formula; symmetry; system; method; remark; result; experiment
titanite-type CaGe2O5; C2/c, monoclinic; Se substitutional on O (Se(O)) (site 1 of 3), 1 in 20; hybrid DFT (HSE06); -; "calculated widest gap near the Fermi level 3.216 eV; calculated gap between filled and empty levels 3.216 eV"; -
Bi3Sb3S2Te7; P1, triclinic; As substitutional on Te (As(Te)) (site 1 of 7), 1 in 14; HSE06+D3(BJ); -; "calculated widest gap near the Fermi level 0.548 eV; calculated gap between filled and empty levels 0.000 eV"; -
Bi2OS2; Cmc21, orthorhombic; neutral S vacancy (V(S)) (9-fold site), 30-atom cell; PBE0+SOC; -; "calculated widest gap near the Fermi level 1.299 eV; calculated gap between filled and empty levels 1.299 eV"; Bi2OS2 (P4/nmm): optical gap = 0.99 eV (from a Tauc plot that assumes a direct transition, at an unstated temperature, by diffuse reflectance, on a powder)
wurtz-stannite Cu2CdSiSe4; -; As substitutional on Si (As(Si)), 1 in 4; r2SCAN+D3(BJ)-ATM; -; "calculated widest gap near the Fermi level 0.734 eV; calculated gap between filled and empty levels 0.000 eV"; -
ScSbSe2Te; P1, triclinic; Br substitutional on Te (Br(Te)) (next to 2 Sb and 1 Sc), 1 in 6; HSE06+D3(BJ); -; "calculated widest gap near the Fermi level 0.501 eV; calculated gap between filled and empty levels 0.000 eV"; -
ordered Ga0.25Al0.75As; P3m1, trigonal; neutral Al on the As site (Al(As)) (site 4 of 4), 32-atom cell; RS-DDH; doubtful; "calculated widest gap near the Fermi level 0.314 eV; net spin moment of the cell 0.500 μB; largest spin moment on one atom 0.063 μB"; undoped Ga0.25Al0.75As (alloy, F-43m): band gap = 2.0 eV (300 K, indirect, Schottky barrier photoresponse)
orthorhombic BeSiN2; Pna21, orthorhombic; Mo substitutional on Si (Mo(Si)), 1 in 8; HISS; -; "calculated widest gap near the Fermi level 3.541 eV; calculated gap between filled and empty levels 3.541 eV; net spin moment of the cell 2 μB"; -
HfSnS2Se2; C2/m, monoclinic; -; HSE06+D3(BJ); -; "calculated widest gap near the Fermi level 1.241 eV; calculated gap between filled and empty levels 1.241 eV"; -
Y2ScGaN4; C2/m; -; hybrid DFT (HSE06); -; "calculated widest gap near the Fermi level 1.603 eV; calculated gap between filled and empty levels 1.603 eV"; -
ordered LiBr0.5I0.5; Cm, monoclinic; Cl substitutional on Br (Cl(Br)) (site 1 of 2), 1 in 12; hybrid DFT (HSE06); -; "calculated widest gap near the Fermi level 5.262 eV; calculated gap between filled and empty levels 5.262 eV"; -
MoInF6; R-3, rhombohedral; W substitutional on Mo (W(Mo)), 1 in 4; CAM-B3LYP; -; "calculated widest gap near the Fermi level 5.304 eV; calculated gap between filled and empty levels 5.304 eV; net spin moment of the cell 6 μB; largest spin moment on one atom 2.023 μB"; -
ZrV2O7; Pa-3, cubic; Ru substitutional on vanadium (Ru(V)), 1 in 8; DFT (r2SCAN); -; "calculated widest gap near the Fermi level 1.466 eV; calculated gap between filled and empty levels 0.000 eV"; undoped ZrV2O7 (Pa-3): optical gap = 2.05 eV (ceramic, 298 K, UV-vis absorption)
ullmannite-type IrSbSe; -; Sn substitutional on Sb (Sn(Sb)), 1 in 8; hybrid DFT (HSE06); -; "calculated widest gap near the Fermi level 1.716 eV; calculated gap between filled and empty levels 0.000 eV"; -
B4P3As; Amm2, orthorhombic; -; DFT-PBEsol; -; "calculated widest gap near the Fermi level 1.010 eV; calculated gap between filled and empty levels 1.010 eV"; -
Zn2In3AlO8; R-3m; neutral O interstitial, 28-atom cell; hybrid DFT (HSE06); -; "calculated widest gap near the Fermi level 2.908 eV; calculated gap between filled and empty levels 2.908 eV"; -
Mg3CdTe4; P-4m2; -; TASK; -; "calculated widest gap near the Fermi level 3.460 eV; calculated gap between filled and empty levels 3.460 eV"; Mg3CdTe4 (alloy, F-43m): band gap = 2.8 eV (film)
TiSn2Pt2Se10; -; neutral Se vacancy (next to 1 Pt and 2 Sn) in a sheet, 30-atom cell; TM; -; "calculated widest gap near the Fermi level 0.575 eV; calculated gap between filled and empty levels 0.000 eV"; -
Cd3Zn3STe5; P1, triclinic; In substitutional on Zn (In(Zn)) (site 1 of 3), 1 in 6; DFT (r2SCAN); -; "calculated widest gap near the Fermi level 0.962 eV; calculated gap between filled and empty levels 0.000 eV"; -
CdZn2Te3; P3m1; neutral Te vacancy (site 2 of 6), 36-atom cell; hybrid DFT (HSE06); -; "calculated widest gap near the Fermi level 1.744 eV; calculated gap between filled and empty levels 1.744 eV"; -
VAl4O7; Cmcm; Ta substituting for V, 1 in 4; hybrid DFT (HSE06); doubtful; calculated widest gap near the Fermi level 1.276 eV; -
Hf4S5Se3; P3m1; Sc substituting for Hf (site 2 of 4), 1 in 12; HSE06+D3(BJ); doubtful: the k-mesh, or the interpolation on it, may be too coarse; "calculated widest gap near the Fermi level 1.163 eV; net spin moment of the cell 0.000 μB; largest spin moment on one atom 0.000 μB"; -
MnZn2WO6; R3, rhombohedral; Ag substitutional on Mn (Ag(Mn)), 1 in 4; hybrid DFT (HSE06); not the ground state; "calculated widest gap near the Fermi level 2.360 eV; calculated gap between filled and empty levels 0.000 eV; net spin moment of the cell 14 μB; largest spin moment on one atom 4.346 μB"; -
ordered Ge0.6Si0.4; C2/c, monoclinic; neutral native Ge interstitial (Ge(i)), 50-atom cell; PBE0; -; calculated widest gap near the Fermi level 0.861 eV; Ge0.6Si0.4 (alloy, amorphous): optical gap = 1.41 eV (film, hydrogenated alloy)
AgGaTe2; I-42d, tetragonal; P substitutional on Ga (P(Ga)), 1 in 8; BLYP; -; "calculated widest gap near the Fermi level 0.222 eV; calculated gap between filled and empty levels 0.222 eV"; undoped AgGaTe2 (chalcopyrite, I-42d): band gap = 1.32 eV (direct)
stannite-type Cu2HgGeS4; -; Pt substitutional on Cu (Pt(Cu)), 25% Pt; hybrid DFT (HSE06); -; "calculated widest gap near the Fermi level 0.248 eV; calculated gap between filled and empty levels 0.000 eV"; undoped Cu2HgGeS4 (high-temperature orthorhombic, Pmn21): band gap = 1.6 eV
Zn6S2Se3Te; P-4m2, tetragonal; -; hybrid DFT (HSE06); -; "calculated widest gap near the Fermi level 2.034 eV; calculated gap between filled and empty levels 2.034 eV"; -
Ga2AlTe3; C2/m, monoclinic; neutral interstitial Xe (Xe(i)), 36-atom cell; r2SCAN+D4; -; "calculated widest gap near the Fermi level 0.781 eV; calculated gap between filled and empty levels 0.781 eV"; -
Ba4Sn3O10; I4/mmm; Bi substituting for Sn (site 1 of 2), 1 in 6; hybrid DFT (HSE06); doubtful; "calculated widest gap near the Fermi level 0.751 eV; net spin moment of the cell 0.500 μB; largest spin moment on one atom 0.099 μB"; -
Ag2Ga2SSe3; C2, monoclinic; Al substitutional on Ga (Al(Ga)), 1 in 8; DFT (r2SCAN); -; "calculated widest gap near the Fermi level 1.180 eV; calculated gap between filled and empty levels 1.180 eV"; -
ordered Hf0.2Zr0.8Se2; C2/m, monoclinic; neutral Se vacancy (V(Se)) (site 3 of 5), 30-atom cell; HSE06+D3(BJ); doubtful: the moment doesn't fit the electron count, so bands are partly filled on this k-mesh; "calculated widest gap near the Fermi level 0.709 eV; calculated gap between filled and empty levels 0.000 eV; net spin moment of the cell 0.500 μB; largest spin moment on one atom 0.304 μB"; -
Ca2Ga2O5; Ima2; Co substituting for Ga (4-fold site), 25% Co; GW (G₀W₀@r2SCAN); -; "calculated widest gap near the Fermi level 3.159 eV; calculated gap between filled and empty levels 3.159 eV"; -
β-GaS; P63/mmc; Cd substituting for Ga, 1 in 16; PBE0; -; "calculated widest gap near the Fermi level 1.756 eV; largest spin moment on one atom 0.129 μB"; undoped GaS (P63/mmc): band gap = 2.5 eV